| Compound | Space group | experiment | Theory | Remark | Calculated energy band gap [eV] |
|---|---|---|---|---|---|
| tetragonal TlAlTe2 | I-42d | - | HSE06 | - | 2.2 |
| PrNiBi | F-43m | - | r²SCAN+rVV10 | 4f levels left out | 0.4 |
| trigonal AgBiTeI2 | P3m1 | - | HSE06 | - | 1.1 |
| I-Cu2WS4 | - | band gap 2.1 eV (powder, diffuse reflectance) | r²SCAN+D4 | - | 1.6 |
| LiBaIrH6 | P3m1 | - | PBEsol | - | 2.6 |
| orthorhombic NaPb2SbS4 | Fmm2 | - | r²SCAN+rVV10 | - | 0.8 |
| orthorhombic ZrCl4 | Cmmm | - | HSE06 | - | 3.3 |
| hexagonal Ag4PbSI4 | P63mc | - | r2SCAN | - | 1.5 |
| tetragonal LiBH4 | P42/mnm | - | HSE06 | - | 7.0 |
| LiZr3N4 | Pm-3m | - | r2SCAN | - | 0.0 |
| L10 ZrHg | P4/mmm | - | PBEsol | - | 0.0 |
| KAs4O6(N3) | P6/mmm | - | r²SCAN+rVV10 | - | 3.4 |
| rhombohedral NiAl3Ge | R-3m | - | r2SCAN | - | 0.0 |
| trigonal CsBi(SO4)2 | P321 | - | HSE06 | - | 5.9 |
| PbFCl-type BiOBr | - | optical gap 2.84 eV (Tauc plot) | DD-r²SCANH with spin-orbit coupling | - | 3.1 |
| scheelite-type LuAsO4 | - | - | PBE0 | - | 6.7 |